Calculated properties

BaCoOS in Cmcm, no. 63, -2% biaxial strain in the (100) plane
functional: DFT (PBE)
mean density of states in a window of roughly ±0.2 eV centred on EF: 0.500 states/eV per atom
max. atomic spin moment ms: 2.201 Bohr magnetons
strain energy per atom: 6.372 meV/atom
average in-plane stress (tensile positive): -2.653 GPa
expt.: unstrained BaCoOS (orthorhombic, BaZnSO type, Cmcm): ordered moment 2.75 μB (for Co, neutron powder diffraction)

TiAl in P-6m2
functional: r2SCAN meta-GGA
remark: without LO-TO splitting
highest optical phonon frequency at Γ: 346 cm⁻¹

Ni₃Pt in Pm3̄m, no. 221, on the lattice of Ni3Fe
functional: PET-OMat-S (machine-learned potential)
remark: without LO-TO splitting
highest optical phonon frequency at Γ: 317 cm⁻¹

HfSnO4 in Cmmm, +2.4% biaxial strain in the (001) plane, other dimensions held
functional: DFT (PBEsol)
mean nearest-neighbor separation: 2.091 Å
shortest Sn–X distance (X in the first shell): 2.100 Å
longest Sn–X distance (X = first-shell neighbor): 2.132 Å

ordered Mo₀.₇₅W₀.₂₅Se₂ in Pmm2, no. 25, +1.5% biaxial strain in the (010) plane, other dimensions held
functional: GFN1-xTB (tight binding)
hole effective mass mh* harmonically averaged over directions: 0.938 m₀
strain energy per atom: 4.456 meV/atom
average in-plane stress (tensile positive): 2.358 GPa

AsB in P6₃/mmc, no. 194, +1.5% uniaxial strain along [11-20]
functional: DFT-LDA
remark: without LO-TO splitting
highest optical phonon frequency at Γ: 831 cm⁻¹
expt.: unstrained AsB (zinc blende, F-43m): highest zone-centre phonon 698 cm⁻¹ (single crystal, 294 K, Raman spectroscopy)

CoGe₂Ni₃Si₂ in P4mm, no. 99, +0.8% uniaxial strain along [001]
functional: DFT (PBEsol)
calculated Eg: 0.00 eV

YPtGa3 in I-4m2
functional: DFT (PBEsol)
mean density of states in a window of roughly ±0.2 eV centred on EF: 0.425 states/eV per atom

AgO4I in I-42m, +2% biaxial strain in the (001) plane, other dimensions held
functional: PBE+D3(BJ)
mean nearest-neighbor separation: 1.923 Å
shortest I–X distance (X in the first shell): 1.809 Å
longest I–X distance (X = first-shell neighbor): 1.809 Å

ScAlN2 in P3m1, at 6 GPa
functional: GW (G0W0@PBE)
calculated Eg (direct): 4.495 eV

ordered Ge₀.₆₂₅Si₀.₃₇₅ in R3m, no. 160, +2.25% uniaxial strain along [0001]
functional: DFT (PBE)
electron effective mass m*: 0.17 m₀

ordered PtGe₀.₂₅Si₀.₇₅ in Pm, no. 6, +2.4% biaxial strain in the (100) plane, other dimensions held
functional: DFT (PBE)
mean nearest-neighbor separation: 2.452 Å
shortest Pt–X distance (X in the first shell): 2.409 Å
longest Pt–X distance (X = first-shell neighbor): 3.140 Å

ordered Ta₀.₂₅Nb₀.₇₅N in R3̄m, no. 166, at 2 GPa
functional: DFT (PBE)
mean density of states in a window of roughly ±0.2 eV centred on EF: 0.454 states/eV per atom

ordered WSe₁.₅Te₀.₅ in P3m1, no. 156, +1.2% uniaxial strain along [1-100]
functional: rev-vdW-DF2
mean lateral strain ε_lat: -0.221 %

CN₈Si₅ in I4̄, no. 82, -1.5% uniaxial strain along [001]
functional: DFT (PBEsol)
volume per atom: 8.9 Å3/atom

CdMnSSe in Cm, no. 8
functional: PET-OMat-S (machine-learned potential)
remark: doubtful
bulk modulus B0: 50 GPa

CoOPbS in Cmcm, no. 63
functional: DFT (PBE)
magnetic moment: 0.75 μB/atom

alpha-OPb in P4/nmm, no. 129
functional: DFT (PBEsol)
calculated Eg (direct): 2.092 eV
expt.: smallest direct gap 2.84 eV (300 K, optical absorption)

perovskite CoO₃Sr, -2.4% biaxial strain in the (001) plane, other dimensions held
functional: DFT (PBE)
magnetic moment: 0.51 μB/atom
expt.: unstrained CoO3Sr (cubic perovskite, Pm-3m): saturation moment per atom 0.5 μB

Bi₂GeSe₂Te₂ in I4̄m2, no. 119
functional: r2SCAN meta-GGA
volume per atom: 31.1 Å3/atom

InN₆Sc₅ in Cmmm, no. 65, -0.75% biaxial strain in the (100) plane
functional: optB88-vdW
calculated Eg (direct): 0.542 eV

HfN₃Ti₂ in P3̄m1, no. 164
functional: DFT (PBE)
formation energy per atom: -1.72 eV atom⁻¹

MoSSe in Cm, no. 8
functional: PBE+D3(BJ)
remark: doubtful
electron effective mass m*: 0.57 m₀

Ba3ZrTi2O9 in P4mm
functional: DFT (PBEsol)
formation energy per atom: -3.24 eV atom⁻¹